Computed values

Within GGA-PBE, delafossite copper indium oxide (remark: without LO-TO splitting) is found to have a top zone-centre optical mode of 625 1/cm. Experiment gives it a highest zone-centre phonon of 678 cm⁻¹ (3-layer polytype, powder, Raman).
alpha-quartz SiO2 in P3221 (+2% uniaxial strain along [1-100]) was studied in rigid-ion Morse (force field) (remark: without LO-TO splitting), where its top zone-centre optical mode equals 1051 1/cm. Experimentally, unstrained SiO2 (P3221) has a highest zone-centre phonon of 1157 cm⁻¹ (1.5 K, infrared reflectivity fit).
Cu3TeS3Cl in R3m (-1.6% biaxial strain in the (0001) plane) was studied in GGA-PBE (remark: without LO-TO splitting), where its top zone-centre optical mode equals 347 1/cm. In experiments on unstrained Cu3TeS3Cl (R3m), the highest zone-centre phonon is 359 cm⁻¹ (powder, Raman).
Within GGA-PBEsol, a sheet of bismuth telluride (-0.5% biaxial strain in its plane) (remark: without LO-TO splitting) is found to have a top zone-centre optical mode of 149 1/cm.
Within GGA-PBEsol, beta-cobalt aluminide (remark: without LO-TO splitting) is found to have a top zone-centre optical mode of 342 1/cm.
Within SevenNet-l3i5 (machine-learned potential), YSc3AlInP6 in Pmm2 (remark: without LO-TO splitting) is found to have a top zone-centre optical mode of 327 1/cm.
Within optB88-vdW, SnPtS4 in C2/m (remark: without LO-TO splitting) is found to have a top zone-centre optical mode of 318 1/cm.
GaSc5N6 in Cm was studied in PET-MAD-S 1.6 (machine-learned potential) (remark: without LO-TO splitting), where its top zone-centre optical mode equals 678 1/cm.
Within SevenNet-0 (machine-learned potential), RbTlSnF6 in P3m1 (remark: without LO-TO splitting) is found to have a top zone-centre optical mode of 517 1/cm.
Al5P3As2 in R3m (+2% uniaxial strain along [0001], other dimensions held) was studied in GGA-PBE (remark: without LO-TO splitting), where its top zone-centre optical mode equals 433 1/cm.
Within GGA-PBE, Sr2HfTiO6 in I4/m (remark: without LO-TO splitting) is found to have a top zone-centre optical mode of 796 1/cm.
Within GFN1-xTB (tight binding), PbSi3C4 in P3m1 (remark: without LO-TO splitting) is found to have a top zone-centre optical mode of 858 1/cm.
IrSi2 in Fm-3m was studied in optB88-vdW (remark: without LO-TO splitting), where its top zone-centre optical mode equals 298 1/cm.
KZnSb in P63mc was studied in PET-OMAD-S (machine-learned potential) (remark: without LO-TO splitting), where its top zone-centre optical mode equals 201 1/cm.
Within GGA-PBE, InGaSb2 in P3m1 (+3% uniaxial strain along [1-100]) (remark: without LO-TO splitting) is found to have a top zone-centre optical mode of 191 1/cm.
Hg5Se4Te in I-4m2 (-1% uniaxial strain along [001]) was studied in MACE-MPA-0 (machine-learned potential) (remark: without LO-TO splitting), where its top zone-centre optical mode equals 152 1/cm.
stannite Cu2CdSiTe4 in I-42m (at 8 GPa) was studied in r²SCAN (remark: without LO-TO splitting), where its top zone-centre optical mode equals 406 1/cm.
InTaN2F2 in P-4m2 was studied in SevenNet-0 (machine-learned potential) (remark: without LO-TO splitting), where its top zone-centre optical mode equals 618 1/cm.
Sc2InGaO6 in P-3m1 (+2% biaxial strain in the (0001) plane, other dimensions held) was studied in GGA-PBEsol (remark: without LO-TO splitting), where its top zone-centre optical mode equals 606 1/cm.
Within GGA-PBE, ThCr2Si2-type YIr2Si2 (at 9 GPa) (remark: without LO-TO splitting) is found to have a top zone-centre optical mode of 531 1/cm.
lanthanum lutetium oxide in P3m1 was studied in GGA-PBE (remark: without LO-TO splitting), where its top zone-centre optical mode equals 513 1/cm.
SnZn3O4 in P3m1 was studied in AM05 (remark: without LO-TO splitting), where its top zone-centre optical mode equals 546 1/cm.
Within GGA-PBE, Ca3In2 in P4/mbm (on the lattice of Ca3Hg2) (remark: without LO-TO splitting) is found to have a top zone-centre optical mode of 184 1/cm.
Within GGA-PBE, NaLaAsI in P4/mmm (remark: without LO-TO splitting) is found to have a top zone-centre optical mode of 175 1/cm.
ScInN2 in R-3m was studied in r²SCAN (remark: without LO-TO splitting), where its top zone-centre optical mode equals 600 1/cm.
Na2SnAs2 in Ibam was studied in PET-MAD-S 1.6 (machine-learned potential) (remark: without LO-TO splitting), where its top zone-centre optical mode equals 231 1/cm.
FeCoAu in Pmm2 was studied in EAM (force field) (remark: without LO-TO splitting), where its top zone-centre optical mode equals 243 1/cm.
WMoO4 in P-6m2 (+1% uniaxial strain along [1-100]) was studied in PET-MAD-S 1.6+D3(BJ) (machine-learned potential) (remark: without LO-TO splitting), where its top zone-centre optical mode equals 776 1/cm.
Within PET-OMAD-S+D3(BJ) (machine-learned potential), Ga4TeSeS2 in P3m1 (remark: without LO-TO splitting) is found to have a top zone-centre optical mode of 329 1/cm.
BC8 silicon (+3% biaxial strain in the (001) plane) was studied in LDA (remark: without LO-TO splitting), where its top zone-centre optical mode equals 439 1/cm. As measured, unstrained Si (Fd-3m) has a highest zone-centre phonon of 520 cm⁻¹ (Raman scattering).
Within MACE-MPA-0 (machine-learned potential), Mg2CdZnO4 in R-3m (remark: without LO-TO splitting) is found to have a top zone-centre optical mode of 558 1/cm.
Within PET-MAD-S 1.6 (machine-learned potential), Ta4Ge3C in P-43m (remark: without LO-TO splitting) is found to have a top zone-centre optical mode of 552 1/cm.